First-principles data

Crystal, Space group, Case, measured, Theory, Remark, Result
monocalcium aluminate, "P2_1/m, monoclinic", -, -, RS-DDH, -, calculated widest band gap in the vicinity of the Fermi level 8.094 eV; calculated HOMO-LUMO gap 8.094 eV
hexagonal lithium peroxide, -, -, "optical gap 3.0 eV (powder, 295 K, UV/Vis diffuse reflectance)", DD-r²SCANH, -, calculated widest band gap in the vicinity of the Fermi level 7.041 eV; calculated HOMO-LUMO gap 7.041 eV
Sc4In3AlN8, R3m, "Hf substituting for Sc (site 1 of 4), 8.33% Hf", -, HSE06, "doubtful: the k-mesh, or the interpolation on it, may be too coarse", calculated widest band gap in the vicinity of the Fermi level 2.004 eV
RbAgPtF6, "P312, trigonal", "Li_i^{0}, 27-atom cell", -, HSE12s, -, calculated widest band gap in the vicinity of the Fermi level 3.759 eV; calculated HOMO-LUMO gap 0.000 eV
CaGa4O7, "C2/c, monoclinic", -, -, HSE06, -, calculated widest band gap in the vicinity of the Fermi level 4.506 eV; calculated HOMO-LUMO gap 4.506 eV
GaAl5P3As3, "Pmm2, orthorhombic", -, -, r2SCAN, -, calculated widest band gap in the vicinity of the Fermi level 1.682 eV; calculated HOMO-LUMO gap 1.682 eV
Ga3AlAs4, "P-4m2, tetragonal", -, "Ga0.75Al0.25As (alloy, F-43m): band gap 1.81 eV (film, 300 K, direct, reflectivity)", HSE06, "doubtful: differences from other cells or methods may come from unequal k-meshes, smearings or other settings", calculated widest band gap in the vicinity of the Fermi level 1.708 eV
LaMoO4F, C2/m, -, -, SCAN+rVV10, -, calculated widest band gap in the vicinity of the Fermi level 4.160 eV; calculated HOMO-LUMO gap 4.160 eV
NaAu3ZrTe4, P-43m, "neutral Zr-on-Na antisite, 36-atom cell", -, HSE06, doubtful, calculated widest band gap in the vicinity of the Fermi level 0.504 eV; total spin magnetic moment of the cell 3 μ_B; maximum local spin moment 1.000 μ_B
SrB2MnO6, R-3, "neutral Mn interstitial, 40-atom cell", -, DSH, doubtful, calculated widest band gap in the vicinity of the Fermi level 2.967 eV
In3Al2Sb5, "Cm, monoclinic", -, -, PBE0, -, calculated widest band gap in the vicinity of the Fermi level 1.544 eV; calculated HOMO-LUMO gap 1.544 eV
LiNbO3-type magnesium titanate, -, "Zr_Ti, 1 in 8", "undoped MgTiO3 (geikielite, R-3): band gap 3.7 eV", HSE06, -, calculated widest band gap in the vicinity of the Fermi level 5.083 eV; calculated HOMO-LUMO gap 5.083 eV
BaFe2F8, "C2, monoclinic", "V_Fe^{0}, 33-atom cell", -, PBEsol, -, calculated widest band gap in the vicinity of the Fermi level 0.484 eV; calculated HOMO-LUMO gap 0.484 eV
thortveitite-type Sc2Ge2O7, C2/m, "Ir substituting for Ge, 1 in 6", -, DD-r²SCANH, doubtful, calculated widest band gap in the vicinity of the Fermi level 3.811 eV
LiTl2FeF6, "Fm-3m, cubic", "F_i^{0}, 30-atom cell", -, B3LYP, "doubtful: the moment doesn't fit the electron count, so bands are partly filled on this k-mesh", calculated widest band gap in the vicinity of the Fermi level 1.621 eV; calculated HOMO-LUMO gap 0.000 eV; total spin magnetic moment of the cell 15 μ_B; maximum local spin moment 4.179 μ_B
layered lithium niobite, -, "As_Li, 1 in 8", -, DD-RSH-CAM, -, calculated widest band gap in the vicinity of the Fermi level 1.629 eV; calculated HOMO-LUMO gap 1.629 eV; total spin magnetic moment of the cell 2 μ_B; maximum local spin moment 0.766 μ_B